AsCoV (space group P4/nmm, no. 129)
functional: HSE06
density of states N(E) averaged over approximately E$_F$ ± 0.4 eV: 0.617 states/eV per atom
Γ-point frequency of the computational cell's topmost phonon branch: 325.6 cm^-1

ordered Sr$_{0.5}$Ca$_{1.5}$Pt$_2$Ga (space group C2, no. 5)
functional: WC
density of states N(E) averaged over approximately E$_F$ ± 0.4 eV: 0.432 states/eV per atom

Cr3Si-type AlMo$_3$
functional: r2SCAN
density of states N(E) averaged over approximately E$_F$ ± 0.4 eV: 0.419 states/eV per atom
G$_H$: 128.8 GPa
Hill-averaged Young's modulus: 327.2 GPa
elastic stiffness coefficient c$_{11}$: 452.4 GPa
elastic stiffness coefficient c$_{12}$: 130.0 GPa
elastic stiffness coefficient c$_{44}$: 110.8 GPa

Al$_9$CuRu$_2$ (space group P$\bar{3}$m1, no. 164)
functional: HSE12s
density of states N(E) averaged over approximately E$_F$ ± 0.4 eV: 0.270 states/eV per atom

AlRu$_2$Sc (space group Fm$\bar{3}$m, no. 225)
functional: revTPSS
density of states N(E) averaged over approximately E$_F$ ± 0.4 eV: 0.937 states/eV per atom
mixing energy relative to ScRu and AlRu in the Pm$\bar{3}$m structure: 37.66 meV/atom

NbPt4 (space group I4/m)
functional: r2SCAN+SOC
density of states N(E) averaged over approximately E$_F$ ± 0.4 eV: 0.900 states/eV per atom

CdInMg (space group F$\bar{4}$3m, no. 216)
functional: r2SCAN+D4
density of states N(E) averaged over approximately E$_F$ ± 0.4 eV: 0.356 states/eV per atom

Pt4Ni6LiAu (space group I4/mmm)
functional: AM05
density of states N(E) averaged over approximately E$_F$ ± 0.4 eV: 1.366 states/eV per atom
spin polarization ratio near the Fermi energy: -34.75 %
largest single-site spin moment (m$_{max}$): 0.647 Bohr magnetons

AuInZr$_4$ (space group P2/m, no. 10)
functional: MN15-L
density of states N(E) averaged over approximately E$_F$ ± 0.4 eV: 0.908 states/eV per atom

AgAuCaIn (space group F$\bar{4}$3m, no. 216)
functional: r2SCAN
density of states N(E) averaged over approximately E$_F$ ± 0.4 eV: 0.374 states/eV per atom
Γ-point frequency of the computational cell's topmost phonon branch: 199.8 cm^-1
mixing energy relative to CaAg$_2$In and CaAu$_2$In in the Fm$\bar{3}$m structure: -9.184 meV/atom

ordered La$_3$SbSe$_{1.5}$S$_{0.5}$ (space group C2, no. 5)
functional: r2SCAN+D4+SOC
density of states N(E) averaged over approximately E$_F$ ± 0.4 eV: 0.517 states/eV per atom

In$_7$Pb$_2$ (space group P$\bar{3}$1m, no. 162)
functional: OFR2
density of states N(E) averaged over approximately E$_F$ ± 0.4 eV: 0.455 states/eV per atom

ordered Ba$_2$Sb$_{0.5}$P$_{0.5}$ (space group Cmcm, no. 63)
functional: PBEsol
remark: doubtful
density of states N(E) averaged over approximately E$_F$ ± 0.4 eV: 0.630 states/eV per atom

WNi2Pt2 (space group C2/m)
functional: SCAN
density of states N(E) averaged over approximately E$_F$ ± 0.4 eV: 0.839 states/eV per atom

TiTa2W (space group C2)
functional: BEEF-vdW
density of states N(E) averaged over approximately E$_F$ ± 0.4 eV: 1.171 states/eV per atom
mixing energy relative to TiW$_3$ and TiTa$_3$ in the Immm structure: -34.32 meV/atom

TiGeTe4 (space group P21212)
functional: LDA
density of states N(E) averaged over approximately E$_F$ ± 0.4 eV: 0.553 states/eV per atom
Γ-point frequency of the computational cell's topmost phonon branch: 258.5 cm^-1

antiperovskite tetracobalt nitride
functional: PBEsol+SOC
density of states N(E) averaged over approximately E$_F$ ± 0.4 eV: 1.245 states/eV per atom
largest single-site spin moment (m$_{max}$): 1.911 Bohr magnetons
maximum on-site orbital magnetic moment (absolute value): 0.150 Bohr magnetons
experiment: Co4N (Pm-3m): ordered moment = 1.75 μB (film, for Co, 17 K, polarised neutron reflectivity at 0.5 T)

Lu3ScB8 (space group P6/mmm), +1% biaxial strain in the (11-20) plane
functional: r2SCAN
density of states N(E) averaged over approximately E$_F$ ± 0.4 eV: 0.267 states/eV per atom
strain energy per atom: 3.197 meV/atom
average in-plane stress (tensile positive): 4.586 GPa

Ge$_2$PdRuSr (space group F222, no. 22)
functional: optB86b-vdW
density of states N(E) averaged over approximately E$_F$ ± 0.4 eV: 0.424 states/eV per atom

AlGaTe2 (space group P4/mmm)
functional: PBEsol
density of states N(E) averaged over approximately E$_F$ ± 0.4 eV: 0.357 states/eV per atom
Γ-point frequency of the computational cell's topmost phonon branch: 169.9 cm^-1

CHfMoN$_2$Zr (space group Cmcm, no. 63), at 16 GPa
functional: r2SCAN
density of states N(E) averaged over approximately E$_F$ ± 0.4 eV: 0.502 states/eV per atom

LaCr2Si2C (space group P4/mmm)
functional: MN15-L
density of states N(E) averaged over approximately E$_F$ ± 0.4 eV: 0.572 states/eV per atom

CoGa$_4$Ge$_4$Ni$_3$ (space group I$\bar{4}$2m, no. 121)
functional: LDA
density of states N(E) averaged over approximately E$_F$ ± 0.4 eV: 0.500 states/eV per atom

Ta3TiV2N6 (space group P-6)
functional: HSE06
density of states N(E) averaged over approximately E$_F$ ± 0.4 eV: 0.128 states/eV per atom

NbS$_2$ (niobium disulfide) (space group P6$_3$/mmc, no. 194)
functional: vdW-DF3-opt1
density of states N(E) averaged over approximately E$_F$ ± 0.4 eV: 0.596 states/eV per atom

Sc2TiIr3 (space group P2/m)
functional: SG4
density of states N(E) averaged over approximately E$_F$ ± 0.4 eV: 0.556 states/eV per atom

Pd$_4$Ru$_2$Sc$_3$Zr$_3$ (space group I4/mmm, no. 139), -0.8% biaxial strain in the (110) plane
functional: TM
density of states N(E) averaged over approximately E$_F$ ± 0.4 eV: 0.687 states/eV per atom

SiSe2 (space group P41212)
functional: SCAN
density of states N(E) averaged over approximately E$_F$ ± 0.4 eV: 0.111 states/eV per atom

AgBaPSe$_3$ (space group P2$_1$/m, no. 11)
functional: PBEsol
density of states N(E) averaged over approximately E$_F$ ± 0.4 eV: 0.098 states/eV per atom

AlHg$_3$La$_3$Mg$_2$Y$_3$ (space group Imm2, no. 44)
functional: rVV10
density of states N(E) averaged over approximately E$_F$ ± 0.4 eV: 0.962 states/eV per atom

Ga$_2$Rh$_3$Zn (space group P4/mmm, no. 123)
functional: HSE06
density of states N(E) averaged over approximately E$_F$ ± 0.4 eV: 0.176 states/eV per atom

Au$_9$Nb$_2$Sb (space group P$\bar{3}$m1, no. 164)
functional: r2SCAN+D3(BJ)-ATM
remark: doubtful: a missing or small moment may come from starting with too little spin, or none
density of states N(E) averaged over approximately E$_F$ ± 0.4 eV: 0.839 states/eV per atom